Simulation summary

| formula | symmetry | system | measured | theory | remark | cell volume per atom [Å^3/atom] |
|---|---|---|---|---|---|---|
| A15 Nb3Ge | - | under uniaxial strain of +1.5% in the [001] direction | unstrained Nb3Ge (Pm-3n): volume 17.25 Å³/atom (diffraction) | OFR2 | - | 16.8 |
| 1T-ZrTe2 | P-3m1 | under uniaxial strain of +2% in the [11-20] direction | - | HSE06+D3(BJ) | - | 28.1 |
| ZrRhAl2 | P4/mmm | - | - | PBEsol | - | 16.1 |
| CuCd2AlSe4 | I-42m | - | - | PBEsol | - | 24.5 |
| Sc2InAlN4 | P2/m | - | - | rVV10 | - | 11.4 |
| Al2B2AsP3 | Pm | - | - | PBEsol | - | 16.1 |
| BaSr5S2Se4 | Cm | - | - | HSE06 | - | 30.6 |
| Mg4Pt2GaSi | P-6m2 | - | - | r²SCAN-L | - | 17.3 |
| Mn3FeAl4 | P4/mmm | (110) biaxial strain, ε = +3% | - | HSE03 | doubtful: it relaxed to a cell whose proportions differ from the given one's by over 8% | 15.2 |
| K2Na2SeTe | P4mm | - | - | PBEsol | - | 31.2 |
| CsMgZn3Bi3 | Pmm2 | - | - | r²SCAN | - | 30.7 |
| Ni2B | I4/mcm | -1.2% uniaxial strain along [001] | unstrained Ni2B (I4/mcm): volume 8.82 Å³/atom (diffraction) | HSE06 | - | 8.5 |
| InNbO4 | P21212 | - | InNbO4 (P2/c): volume 11.96 Å³/atom (diffraction) | MS1 | - | 12.3 |
| AuGaTe2 | P1 | (001) biaxial strain, ε = +1% | - | r²SCAN+D3(BJ) | - | 29.8 |
| SrAuZn2Si | Fmm2 | - | - | vdW-DF | - | 21.4 |
| InB4NSb4 | R3m | - | - | PBEsol+D3(BJ) | - | 17.2 |
| CaZn5Te6 | P-31m | - | - | PBEsol | - | 24.3 |
| LiTl2AlCl6 | Fm-3m | - | - | LDA | - | 21.3 |
| ordered Cd0.25Hg0.75Se | R3m | pressurized to 0.5 GPa | - | LDA | - | 27.8 |
| NaLuTe2 | P-3m1 | - | - | PBEsol | - | 29.9 |
| Y4AgZn | P4/mmm | - | - | r²SCAN | - | 27.0 |
| PdAu5 | Cmmm | - | - | EAM (force field) | - | 16.6 |
| ScVO4 | P2/c | pressurized to 12 GPa | ScVO4 (I41/amd) at ambient pressure: volume 11.79 Å³/atom (296 K, diffraction) | PET-OMAD-S (machine-learned potential) | - | 9.4 |
| PtS2O8 | C2/m | - | - | MACE-MPA-0+D3(BJ) (machine-learned potential) | - | 13.9 |
| PtAu | P4/nmm | 4/4 SL | - | r²SCAN | - | 16.4 |
| Ti4W | R-3m | - | - | PBEsol | - | 16.2 |
| Nb2PtAl3 | Cmmm | (001) biaxial strain, ε = -1% | - | r²SCAN | - | 15.7 |
| HfZrPtSe6 | P3m1 | - | - | sX-LDA | - | 22.8 |
| Au5Al3 | Cmmm | - | - | PBEsol | - | 16.2 |
| Ni5PdCu2 | I4/mmm | - | - | PBEsol | - | 11.2 |
| La2Ni2Sn | Immm | - | - | HSE06 | - | 22.2 |
| La4Cu3Zn | P4/mmm | pressurized to 8 GPa | - | HSE06 | - | 22.5 |